First-principles data

When orthorhombic AuAl₃Ag₃Sb (space group Pmm2, orthorhombic) is calculated with PET-OMAD-S (machine-learned potential) (remark: without LO-TO splitting), the ω_max(Γ) is 253 cm-1. We ran DFT (PBEsol) on natisite-type TiLi₂SiO₅ (remark: without LO-TO splitting) and found that its ω_max(Γ) is 987 cm-1. We ran r2SCAN+D3(BJ) on trigonal Te (space group P3221) (-1.6% biaxial strain in the (0001) plane) (remark: without LO-TO splitting) and found that its ω_max(Γ) is 136 cm-1. Experimentally, unstrained Te (crystalline tellurium, P3121) has a highest zone-centre phonon of 142 cm⁻¹ (Raman scattering). We ran PET-MAD-S 1.6 (machine-learned potential) on orthorhombic AlCuSSe (space group Pmm2, orthorhombic) (remark: without LO-TO splitting) and found that its ω_max(Γ) is 425 cm-1. When monoclinic Zr₅C₂N₃ (space group C2/m, monoclinic) is calculated with PET-OMat-S (machine-learned potential) (remark: without LO-TO splitting), the ω_max(Γ) is 573 cm-1. When rutile-type ZrO₂ (space group P4₂/mnm, tetragonal) is calculated with DFT (PBEsol) (remark: without LO-TO splitting), the ω_max(Γ) is 769 cm-1. When ZrO2 (monoclinic, P21/c) is measured, the highest zone-centre phonon is 757 cm⁻¹ (highest Raman-active mode, Raman spectroscopy). When HfTiMo2S8 (space group C2/m) is calculated with PET-MAD-S 1.6 (machine-learned potential) (remark: without LO-TO splitting), the ω_max(Γ) is 390 cm-1. When Ga2AlP3 (space group P3m1) (-1% biaxial strain in the (0001) plane) is calculated with CHGNet 0.3.0 (machine-learned potential) (remark: without LO-TO splitting), the ω_max(Γ) is 272 cm-1. When B1 BaSe (at a pressure of 1.5 GPa) is calculated with DFT (r2SCAN) (remark: without LO-TO splitting), the ω_max(Γ) is 116 cm-1. As measured, BaSe (Fm-3m) at ambient pressure has a highest zone-centre phonon of 100 cm⁻¹ (infrared reflection TO mode). We ran Stillinger-Weber (force field) on Cd3SeTe2 (space group P63mc) (remark: without LO-TO splitting) and found that its ω_max(Γ) is 237 cm-1. When orthorhombic ZrHfSi₂ (space group Pmm2, orthorhombic) is calculated with PET-OMat-S (machine-learned potential) (remark: without LO-TO splitting), the ω_max(Γ) is 385 cm-1. When HfZr5O6 (space group P-6) is calculated with PET-OMat-S (machine-learned potential) (remark: without LO-TO splitting), the ω_max(Γ) is 545 cm-1. When CuPt-ordered AlGaAs₂ is calculated with GFN1-xTB (tight binding) (remark: without LO-TO splitting), the ω_max(Γ) is 322 cm-1. When cubic PtHfSi (space group F4̄3m, cubic) is calculated with PET-OMat-S (machine-learned potential) (remark: without LO-TO splitting), the ω_max(Γ) is 258 cm-1. When tetragonal WTaGe₂ (space group P4/mmm, tetragonal) is calculated with DFT (PBE) (remark: without LO-TO splitting), the ω_max(Γ) is 257 cm-1. We ran PBE+D4 on hexagonal ZnMg (space group P6̄m2, hexagonal) ((0001)-plane biaxial strain: +1.5%) (remark: without LO-TO splitting) and found that its ω_max(Γ) is 261 cm-1. We ran GFN1-xTB (tight binding) on hcp Ag (remark: without LO-TO splitting) and found that its ω_max(Γ) is 161 cm-1. When wurtzite MgTe ((101̄0)-plane biaxial strain: -1.5%) is calculated with DFT (PBE) (remark: without LO-TO splitting), the ω_max(Γ) is 258 cm-1. We ran PET-OMAD-S (machine-learned potential) on trigonal SiGe (space group P3m1, trigonal) (ε_[0001] = +1%, uniaxial) (remark: without LO-TO splitting) and found that its ω_max(Γ) is 471 cm-1. As measured, Si0.5Ge0.5 (diamond-type random alloy, Fd-3m) has a highest zone-centre phonon of 490 cm⁻¹ (film, 300 K, Raman scattering). We ran DFT (PBEsol) on NiAs2 (space group C2/c) (+1% uniaxial strain along [001]) (remark: without LO-TO splitting) and found that its ω_max(Γ) is 317 cm-1. We ran DFT (PBEsol) on HfZrO4 (space group P-4m2) (+1.2% uniaxial strain along [001]) (remark: without LO-TO splitting) and found that its ω_max(Γ) is 658 cm-1. When Ta3VW2N6 (space group Pmm2) is calculated with PET-OMAD-S (machine-learned potential) (remark: without LO-TO splitting), the ω_max(Γ) is 634 cm-1. We ran MACE-MPA-0 (machine-learned potential) on monoclinic Mn₂LiNaSe₄ (space group Pm, monoclinic) (remark: without LO-TO splitting) and found that its ω_max(Γ) is 315 cm-1. When orthorhombic MoHf₂NbC₄ (space group Cmm2, orthorhombic) is calculated with MACE-MPA-0 (machine-learned potential) (remark: without LO-TO splitting), the ω_max(Γ) is 520 cm-1.